Calculated properties

At the DFT-PBE level, GeSi2N4 (No. 9) (uniaxially strained by +1.6% along [100]) shows a cell parameter a of 6.683 Å, a b lattice parameter of 9.341 Å, a unit-cell parameter c of 5.732 Å, a density ρ of 4.218 g/cc, a nearest-neighbor distance averaged over all atoms of 1.766 Å and a minimum distance from Si to its nearest neighbors of 1.732 Å.

At the DFT-PBE level, CsCl-type CsAu shows a cell parameter a of 4.372 Å, a density ρ of 6.556 g/cc, a nearest-neighbor distance averaged over all atoms of 3.786 Å, a minimum distance from Cs to its nearest neighbors of 3.786 Å and a longest Cs–neighbour distance in the first coordination sphere of 3.786 Å. As measured, it has a = 4.258 Å (293 K, diffraction) and a density of 7.065 g/cm³ (CsCl type).

At the DFT-PBEsol level, Pb2SSe (No. 166) (at p = 3 GPa) shows a cell parameter a of 4.179 Å, a unit-cell parameter c of 20.45 Å, a density ρ of 8.460 g/cc, a nearest-neighbor distance averaged over all atoms of 2.935 Å, a minimum distance from S to its nearest neighbors of 2.915 Å and a longest S–neighbour distance in the first coordination sphere of 2.915 Å.

According to PBE+U, Eu4GeSiS8 (Pmc21) has a cell parameter a of 6.658 Å, a b lattice parameter of 12.05 Å and a unit-cell parameter c of 8.749 Å.